Nb5TiN6 in P-3m1 by GGA-PBE -> formation energy from the elements -1.12 eV atom⁻¹
Ti2NbHfO8 in Pmmm, orthorhombic, at 8 GPa by GGA-PBEsol -> mean atomic volume 10.9 Å³ per atom
V2WMoTe8 in P-6m2 by r2SCAN+rVV10 (remark: doubtful: so small a gap may close between the k-points) -> calculated VBM–CBM gap 0.05 eV
Mo$_2$WTa in P2/m, (001) in-plane biaxial strain of -2% by GGA-PBE -> mean atomic volume 16.1 Å³ per atom
Ti$_2$CCl$_2$ MXene by r2SCAN+rVV10 (remark: without LO-TO splitting) -> ω$_{max}$(Γ) 613 1/cm
TiZrTe$_4$, two-dimensional structure, biaxial strain ε$_∥$ = +0.75% by GGA-PBEsol -> electronic density of states near the Fermi level (within about 0.2 eV) 0.399 states/eV per atom, strain energy per atom 0.206 meV per atom, mean normal membrane stress (tension positive) 0.373 N/m
Ni$_2$NBr in P-4m2 by GGA-PBEsol -> formation energy from the elements 0.12 eV atom⁻¹
RuCo3Si8 in Cmmm, -1.5% biaxial strain in the (001) plane by GGA-PBE -> electronic density of states near the Fermi level (within about 0.4 eV) 0.390 states/eV per atom
ZnCoS$_2$ in Cm by GGA-PBEsol (remark: doubtful) -> electronic density of states near the Fermi level (within about 0.4 eV) 0.585 states/eV per atom
Ag$_2$Co in P-3m1 by EAM (force field) (remark: not the ground state) -> mean atomic volume 15.2 Å³ per atom
Pb$_2$P$_2$S$_7$ in C2, +1% strain applied along the [001] axis by PET-OMat-S (machine-learned potential) (remark: doubtful: it relaxed to a cell whose proportions differ from the given one's by over 8%) -> strain energy per atom 0.206 meV per atom, uniaxial stress (+ tensile, − compressive) 0.233 GPa
SrPtSb in P-6m2, on the lattice of BaPtSb by PET-MAD-S 1.6 (machine-learned potential) (remark: without LO-TO splitting) -> ω$_{max}$(Γ) 171 1/cm
ZrTiN2 in R-3m, +1% biaxial strain in the (0001) plane by CHGNet 0.3.0 (machine-learned potential) -> strain energy per atom 1.127 meV per atom, mean in-plane stress σ$_∥$ (positive = tensile) 1.843 GPa
ReWS$_2$Se$_2$ in P3m1 by vdW-DF-C09 -> electronic density of states near the Fermi level (within about 0.2 eV) 0.500 states/eV per atom
AlFeO$_3$ in R32 by HSE (remark: not the ground state) -> maximum atom-resolved spin moment 4.000 μ_B
AuAgK$_4$P$_2$ in C2/m, C2/m ordering, 33% unlike pairs by optB88-vdW (remark: doubtful: it includes the strain energy of another functional's geometry) -> formation energy from the elements -0.51 eV atom⁻¹
B2 GaCo in Pm-3m, (001) in-plane biaxial strain of -1.5% by r²SCAN (remark: doubtful: differences from other cells or methods may come from unequal k-meshes, smearings or other settings; without LO-TO splitting) -> ω$_{max}$(Γ) 256 1/cm
CoY$_4$Mg in F-43m by GGA-PBE -> maximum atom-resolved spin moment 0.000 μ_B
WS$_2$, two-dimensional structure, +3% uniaxial strain along the shortest lattice vector by rSCAN -> strain energy per atom 10.93 meV per atom, uniaxial membrane stress (negative in compression) 3.941 N/m
ScHF$_2$ in P4/mmm by SevenNet-0 (machine-learned potential) -> formation energy from the elements -2.68 eV atom⁻¹
RuIr2Co2 in I4/mmm by GGA-PBE -> electronic density of states near the Fermi level (within about 0.2 eV) 1.075 states/eV per atom, spin polarization P close to the Fermi level -21.34 %, maximum atom-resolved spin moment 1.672 μ_B
ZrSi$_7$C$_8$ in P3m1 by GGA-PBE -> mean atomic volume 11.2 Å³ per atom
Zn$_2$STe in R3m, +0.75% strain applied along the [0001] axis by GGA-PBEsol -> mean atomic volume 24.1 Å³ per atom
pyrite-type PdSb$_2$ by PET-OMAD-S (machine-learned potential) -> formation energy from the elements -0.37 eV atom⁻¹
cuprite Cu$_2$O, (110) in-plane biaxial strain of +1.2% by GGA-PBEsol -> harmonic average of the effective mass of holes over crystal directions 0.342 m₀, strain energy per atom 0.373 meV per atom, mean in-plane stress σ$_∥$ (positive = tensile) 0.376 GPa [measured: unstrained Cu2O (cuprite, Pn-3m): hole mass 0.58 m_e]
SnPbAu$_2$O$_4$ in P-3m1, at 10 gigapascals by GGA-PBE -> electronic density of states near the Fermi level (within about 0.2 eV) 0.324 states/eV per atom
CdHg$_2$STe$_2$ in Imm2 by GGA-PBE -> incompressibility 43 GPa
SnBa$_2$ in Pnma, +3% strain applied along the [001] axis by MACE-MPA-0 (machine-learned potential) -> mean atomic volume 43.8 Å³ per atom
NiAgLa$_4$O$_8$ in Cmmm by PBE+U -> total magnetic moment per atom 0.09 Bohr magnetons per atom
FeB-type TiSi in Pnma, +3% strain applied along the [010] axis by GGA-PBEsol -> mean atomic volume 14.8 Å³ per atom
alpha-quartz SiO2 in P3221, -1.5% biaxial strain in the (11-20) plane by PBE+D3(BJ) -> average electron effective mass 0.49 m₀ [measured: SiO2 (amorphous): electron mass 0.5 m_e (film, tunnelling effective mass, thermally grown thin oxide, Fowler-Nordheim tunnelling)]
GaOsBa$_2$O$_6$ in Fm-3m by DFT-LDA (remark: not the ground state) -> total magnetic moment per atom 0.20 Bohr magnetons per atom